DFT results

Crystal  Symmetry  Case  Functional  Remark  Result  observed
TiSiO4  I41md  -  MACE-MPA-0 (machine-learned potential)  -  E_f -2.92 eV/atom  -
tetragonal Pt3Al  P4/mbm, tetragonal  Au-for-Al substitution, 1 out of 8  r2SCAN+SOC  doubtful: it includes the strain energy of another functional's geometry  substitutional energy 3.65 eV  -
Ba2Pt3  -  slab model of the (110) surface, thickness t ≈ 7 Å  r2SCAN meta-GGA  -  WF 2.93 eV  -
RhTeCl  C2/m, monoclinic  nanosheet, layer number N = 1  r2SCAN+D3(BJ)  -  ionization potential 5.74 eV  -
NbPt7  C2/m  neutral H interstitial, 32-atom cell, Pt-rich  MACE-MPA-0 (machine-learned potential)  -  formation enthalpy 0.38 eV  -
NiPt7Al4  Pm, monoclinic  -  EAM (force field)  doubtful: it relaxed to a cell whose proportions differ from the given one's by over 8%  polycrystalline transverse sound velocity 2.037 km/s; Debye temperature Θ_D from the average sound velocity 279.2 K  -
CaLa2Zn(010)  Immm, orthorhombic  10.8 Å slab  DFT-LDA  doubtful: it includes the strain energy of another functional's geometry  surface energy σ 0.79 J/m^2  -
Mg8SiGe3  Pm-3m, cubic  P-for-Ge substitution, 1 out of 6  HSE06 hybrid DFT  -  substitutional energy -0.37 eV  -
TaVPd6  P4/mmm, tetragonal  Hf-for-Ta substitution, 1 out of 4  HSE06 hybrid DFT  -  electronic DOS in a window of about ±0.4 eV centered on the Fermi energy 0.147 states/eV per atom; total spin moment per cell 8.046 Bohr magnetons; largest local magnetic moment (spin contribution) 2.055 Bohr magnetons  -
InAl3As2P2  Pmm2  -  GFN1-xTB (tight binding)  -  average volume per atom 22.5 Å3/atom  -
Ca4Pd2N  I4/mmm, tetragonal  neutral native N interstitial, 35-site supercell, all Δμ = 0 relative to the elemental phases  DFT (PBEsol)  -  formation enthalpy -0.19 eV  -
Fe4Co3PtNi2  P4mm  -  r2SCAN meta-GGA  without LO-TO splitting  maximum zone-center phonon frequency (no LO-TO splitting) 304 1/cm  -
MnGa2SbO8  Cmmm, orthorhombic  -  r2SCAN meta-GGA  doubtful: the average over energy may be far from the value at the Fermi level itself, and can even change the other way  electronic DOS in a window of about ±0.4 eV centered on the Fermi energy 0.263 states/eV per atom  -
Ti7Rh  Immm  (100) surface, 7.7 Å film  r2SCAN meta-GGA  -  WF 3.45 eV  -
wurtzite-derived Zn2PN3  -  Ni-for-P substitution, 25% Ni doping  HSE06 hybrid DFT  -  computed largest energy gap near the Fermi level 2.032 eV; computed highest occupied to lowest unoccupied eigenvalue gap 0.686 eV; total spin moment per cell 1 Bohr magnetons; largest local magnetic moment (spin contribution) 0.878 Bohr magnetons  undoped Zn2PN3 (Cmc21): band gap 3.7 eV (powder, diffuse reflectance)
In3Al2P5(100)  C2, monoclinic  4.5 Å slab  r2SCAN meta-GGA  -  mean nearest-neighbor separation 2.353 angstrom; slab thickness d between the centres of the outermost atoms 3.989 angstrom; shortest nearest-neighbor distance 2.270 angstrom  -